DFT results

Formula & Symmetry & Case & Method & Remark & Calculated band gap [eV] & lab value \\
\hline
(110) HfZrAuAg surface & P4mm, tetragonal & 7.3 Å slab & HSEsol & - & 0.00 & - \\
AgBSe₂ & P-1, triclinic & - & HSE06+D3 & - & 1.93 & - \\
CaIrAl₃Ga₃ & P4mm, tetragonal & - & r2SCAN meta-GGA & - & 0.00 & - \\
La2IrPd & Fm-3m & (110) surface, 5.0 Å film & rev-vdW-DF2 & - & 0.00 & - \\
Li4Be2SnGe & P-4m2 & - & HSEsol & - & 0.34 & - \\
(100) V₈Mo surface & I4/mmm, tetragonal & 17.9 Å slab & HSE06 hybrid DFT & - & 0.00 & - \\
RhGaO4 & I41md & (100) surface, 9.5 Å film & HSE06 hybrid DFT & - & 0.00 & - \\
BaMgAu₂Zn & - & (100)-oriented film, thickness ≈ 9 Å, Ag substituted for the outermost Au & HISS & - & 0.00 & - \\
(001) Ti₅Ir₆Zn surface & Immm, orthorhombic & 18.5 Å slab & HSE06 hybrid DFT & - & 0.00 & - \\
(110) Li₂CaGe surface & Fm-3m, cubic & 9.3 Å slab & r2SCAN meta-GGA & - & 0.00 & - \\
(010) NiPS surface & P2₁/c, monoclinic & 10.9 Å slab & HSE12s & doubtful & 0.24 & - \\
(101) MgLa₂Cu₂ surface & P4/mbm, tetragonal & 5.2 Å slab & DFT (PBEsol) & - & 0.00 & - \\
SrIrIn₂ & - & (001)-oriented film, slab thickness of about 8 Å & rMS-RPBEl & - & 0.00 & - \\
Pb3SSe2 & P21/m & - & WC & - & 0.29 & - \\
ZrPdSi & P-62m & - & HSE06 hybrid DFT & - & 0.00 & - \\
(11-20) In₃GaAs₄ surface & P3m1, trigonal & 8.4 Å slab & HISS+SOC & - & 1.94 & bulk In3GaAs4 (alloy, F-43m): band gap 0.57 eV (13 K, photoluminescence) \\